ordered Ta0.5Nb0.5W [P4/mmm, #123], (110)-oriented surface, 6.8 Å slab
functional: HSEsol+SOC
remark: doubtful: it includes the strain energy of another functional's geometry
surface energy per unit area: 3.43 J m⁻²

plumbous oxide (PbO) [P6_3mc, #186]
functional: r2SCAN+rVV10
average volume per atom: 20.9 Å3/atom
measured: PbO (P4/nmm): volume = 19.64 Å³/atom (2 K, diffraction)

ordered Cs0.25Rb0.75ScS2 [R3m, #160]
functional: DFT (PBEsol)
isotropic shear modulus μ (Hill approximation): 29.44 GPa
Young's modulus (Voigt–Reuss–Hill average): 74.01 GPa
elastic tensor component C11: 89.75 GPa
elastic tensor component C12: 31.65 GPa
elastic tensor component C13: 26.23 GPa
elastic tensor component C33: 109.4 GPa

Zr5SnGe2 [Fmmm, #69]
functional: r2SCAN-L
DOS near E_F (about ±0.4 eV): 0.972 states/eV per atom

NaCdSbS3 [C2/c, #15], (110)-oriented surface, 8.5 Å slab
functional: DFT (PBEsol)
ionization potential: 4.83 eV

V11Pt [Immm, #71], (001)-oriented surface, 6.2 Å slab
functional: HSEsol
remark: doubtful: it includes the strain energy of another functional's geometry
surface energy per unit area: 3.49 J m⁻²

Ti5TaC5 [P-1, #2], neutral O in an interstitial position (O_i), 33-atom supercell
functional: TM
DOS near E_F (about ±0.4 eV): 0.322 states/eV per atom

Y2BiTe [R-3m, #166], (11-20)-oriented surface, 6.6 Å slab
functional: r2SCAN meta-GGA
WF: 3.35 eV